Calculated properties

With optB88-vdW, we obtain for GeSc2Se2Te2 in I-4m2 (remark: doubtful: so small a gap may close between the k-points) a calculated band-gap energy of 0.08 eV.
Calculations on ZrSnS2Se2 in Pm with SCAN yield a calculated band-gap energy of 0.00 eV.
Calculations on H2Na2OSe in Pm (at 4 GPa) with LDA yield a calculated band-gap energy of 2.17 eV.
Calculations on ordered Mg0.5Zn0.5Ga0.5Al1.5O4 in R3m with HSE06@PBE yield a calculated band-gap energy of 5.81 eV.
With GGA-PBE, we obtain for Ta5MoN6 in P-6m2 (-1.2% biaxial strain in the (0001) plane) a calculated band-gap energy of 0.00 eV.
Calculations on the calcium fluoride CaF2 in Pnnm with HSE06@PBE yield a calculated band-gap energy of 9.10 eV. Experiment gives CaF2 (fluorite, Fm-3m) a band gap of 12.0 eV.
Calculations on the ruthenium nickel silicide Ru2NiSi6 in I4/mmm with GGA-PBEsol yield a calculated band-gap energy of 0.00 eV.
With PBE0@PBE, we obtain for W2S3Se in P-6m2 (P-6m2 order with 15% unlike pairs) a calculated band-gap energy of 1.98 eV.
With GGA-PBEsol, we obtain for ferberite (FeO4W) in P2/c (+1.5% shear strain between [100] and [010]) a calculated band-gap energy of 0.00 eV.
Calculations on the Li-Lu-Pt compound LiLu2Pt in Fm-3m (on the lattice of LiSc2Pt) with LDA yield a calculated band-gap energy of 0.00 eV.
With GGA-PBE, we obtain for ordered Ta0.25Nb0.75W in Cmmm (+6.75% shear strain between [001] and [010]) a calculated band-gap energy of 0.00 eV.
Calculations on ordered InP0.5As0.25Sb0.25 in R3m (+1.6% biaxial strain in the (0001) plane) with LAK yield a calculated band-gap energy of 0.00 eV.
With r²SCANh, we obtain for ordered Sn0.5Ge0.5Se0.5S1.5 in P1 (-1% uniaxial strain along [001]) a calculated band-gap energy of 2.81 eV.
With LDA, we obtain for ordered Cd0.5Zn0.5S in P6_3mc (-1% biaxial strain in the (10-10) plane) a calculated band-gap energy of 1.46 eV.
With GGA-PBE, we obtain for ordered GaSe0.25S0.75 in Pm a calculated band-gap energy of 1.77 eV.
With LDA, we obtain for the mercury zinc sulfide HgZn2S3 in P3m1 (+1% biaxial strain in the (0001) plane) a calculated band-gap energy of 0.44 eV.
With BLYP, we obtain for the zinc tin oxide ZnSn5O6 in P4mm a calculated band-gap energy of 0.70 eV.
With LDA, we obtain for NaS in Fm-3m (at 6 GPa) a calculated band-gap energy of 0.00 eV.
With HSE06@PBE, we obtain for PbCdSe2 in R3m a calculated band-gap energy of 1.42 eV.
Calculations on O6Sc2SiZn in I4/m (at 4 GPa) with LDA yield a calculated band-gap energy of 1.92 eV.
Calculations on BGaSb2 in P3m1 with revPBE yield a calculated band-gap energy of 0.00 eV.
With GGA-PBEsol, we obtain for a sheet of hafnium zirconium titanium selenide HfZrTiSe6 (-0.75% biaxial strain in its plane) a calculated band-gap energy of 0.00 eV.
Calculations on chalcopyrite LiGaTe2 in I-42d with GW (G0W0 from PBE) yield a calculated band-gap energy of 2.65 eV. In the lab, it shows a band gap of 2.31 eV (chalcopyrite).
Calculations on La4O2S2Se3 in Amm2 with GGA-PBE yield a calculated band-gap energy of 0.97 eV.
With LDA, we obtain for the scandium indium gallium nitride ScIn2Ga3N6 in P31m a calculated band-gap energy of 1.48 eV.
Calculations on TiTa3Ru4 in Cmmm with LDA yield a calculated band-gap energy of 0.00 eV.
With GGA-PBEsol, we obtain for the hafnium titanium niobium nitride HfTi2Nb2N5 in R-3m (+1.2% uniaxial strain along [11-20]) a calculated band-gap energy of 0.00 eV.
Calculations on GeSi2 in Imm2 with PW91 yield a calculated band-gap energy of 0.60 eV.
With GGA-PBEsol, we obtain for a sheet of Bi2GeTe4 (-0.8% biaxial strain in its plane) a calculated band-gap energy of 0.46 eV.
Calculations on LaCuOSe in P4/nmm (on the lattice of LaCuOS) with HSE yield a calculated band-gap energy of 2.62 eV. Measurements on unstrained LaCuOSe (P4/nmm) find a band gap of 2.8 eV (powder, diffuse reflectance absorption edge).
Calculations on AlCaF6Li (LiCAF) (+1% biaxial strain in the (0001) plane) with GLLB-SC yield a calculated band-gap energy of 13.47 eV. Experimentally, unstrained AlCaF6Li (P-31c) has an optical gap of 10.7 eV (optical absorption edge).
Calculations on ordered Ga0.75Al0.25As in P3m1 (+1.5% uniaxial strain along [0001], other dimensions held) with HSEsol yield a calculated band-gap energy of 1.26 eV. In the lab, Ga0.75Al0.25As (alloy, F-43m) shows a band gap of 1.81 eV (film, 300 K, direct, reflectivity).